PET-MAD-S 1.6 (machine-learned potential) run on WSi3C4 (P3m1) finished: volume per atom = 10.9 Å3/atom
PBE+D3 run on B2AlP2As (P3m1), -1.2% uniaxial strain along [0001] finished: volume per atom = 15.0 Å3/atom
DFT (PBEsol) run on ordered Hf₀.₂₅Ti₀.₇₅O₂ (No. 65), under uniaxial strain of +1.5% in the [010] direction, other dimensions fixed finished: nearest-neighbor distance averaged over all atoms = 1.963 Å, minimum first-shell distance around Ti = 1.934 Å, maximum distance from Ti to its first-shell neighbors = 2.050 Å
DFT (r2SCAN) run on SV (No. 63) (remark: doubtful: a missing or small moment may come from starting with too little spin, or none) finished: ΔEf = -1.03 eV per atom; vs experimental value: SV (phase not stated): formation enthalpy -188 kJ/mol (298 K)
PBE+U run on A-site-ordered perovskite CaCr₄Cu₃O₁₂ finished: a-axis length = 7.379 Å; vs experimental value: a = 7.265 Å (CaCu3Mn4O12 type)
SevenNet-0+D3(BJ) (machine-learned potential) run on AlCu₂InO₄ (No. 164), (0001) biaxial strain, ε = +1.6% finished: E_strain = 3.723 meV/atom, half-trace of the in-plane stress tensor (compression negative) = 3.079 GPa
DFT (PBEsol) run on Pt₃Se₅Te₃Zr (No. 156) finished: density of states N(E) averaged over approximately EF ± 0.4 eV = 0.336 states/eV per atom
r2SCAN+rVV10 run on WVS4 (P-6m2) finished: density of states N(E) averaged over approximately EF ± 0.2 eV = 0.141 states/eV per atom, degree of spin polarisation around EF = -57.34 %, highest spin moment of any atom = 0.839 μB
HSE06+D3(BJ) run on ordered Cd₀.₂Zn₀.₈S (No. 160) finished: calculated smallest valence-to-conduction band gap at the same k-point = 2.830 eV; vs experimental value: Cd0.2Zn0.8S (alloy, F-43m): band gap 3.25 eV (film, 190 nm, optical absorption)
PET-OMat-S (machine-learned potential) run on cubic CdS (No. 216), (001)-plane biaxial strain: -1.5%, cell clamped out of plane finished: E_strain = 4.334 meV/atom, half-trace of the in-plane stress tensor (compression negative) = -1.829 GPa
DFT (PBEsol) run on AlCu₂GaO₄ (No. 164), same cell size and shape as Cu₂InAlO₄ (remark: doubtful) finished: hole effective mass (harmonic mean over directions) = 3.888 mₑ
DFT (PBEsol) run on Ge2SiN4 (Cc), at 4 GPa finished: electron band mass = 0.32 mₑ
DFT (PBE) run on CrTiZrN3 (Imm2), +1% biaxial strain in the (001) plane finished: maximum distance from Cr to its first-shell neighbors = 2.221 Å, relative change in the (001) interplanar spacing = -0.712 %
PW91 run on ordered In₀.₅Ga₀.₅P (No. 38) (remark: doubtful: it includes the strain energy of another functional's geometry) finished: ΔEf = -0.31 eV per atom
PET-OMAD-S+D3(BJ) (machine-learned potential) run on As2Te2ClI (P3m1) (remark: without LO-TO splitting) finished: maximum zone-center phonon frequency (no LO-TO splitting) = 237 1/cm
PET-OMAD-S (machine-learned potential) run on Ti6AlSiC4 (P-6m2), -1% uniaxial strain along [11-20] finished: volume per atom = 12.0 Å3/atom
HSE06@PBE run on GaTe, 2D sheet finished: electron affinity χ = 3.49 eV
DFT (PBEsol) run on LaScO3 (P3m1), at 12 GPa finished: frequency of the lowest Γ-point optical mode (negative values denote imaginary frequencies) = 156.7 1/cm, direction-averaged optical dielectric constant = 5.228, zero-frequency electronic refractive index (directional average) = 2.286, double refraction (ne − no) = -0.053; vs experimental value: LaScO3 (Pnma): refractive index 2.15 (film, ellipsometry at 400 nm)
rev-vdW-DF2 run on GaGe₂ScTe₅ (No. 156) finished: volume per atom = 28.0 Å3/atom
MACE-MPA-0 (machine-learned potential) run on Sc2O3 (C2/m) finished: energy relative to the Pna21 phase = -1.49 meV/atom
DFT (PBEsol) run on GaKZn₂ (No. 216) finished: volume per atom = 20.7 Å3/atom
DFT (r2SCAN) run on LaLuO₃ (No. 156) (remark: doubtful: it includes the strain energy of another functional's geometry) finished: ΔEf = -3.68 eV per atom
r2SCAN+rVV10 run on anatase O₂Ti, P = 6 GPa finished: volume per atom = 11.0 Å3/atom; vs experimental value: O2Ti (I41/amd) at ambient pressure: volume 11.36 Å³/atom (diffraction)
vdW-DF-cx run on CuF₈Na₄Pd (No. 2), (100) biaxial strain, ε = -0.8% finished: highest spin moment of any atom = 0.675 μB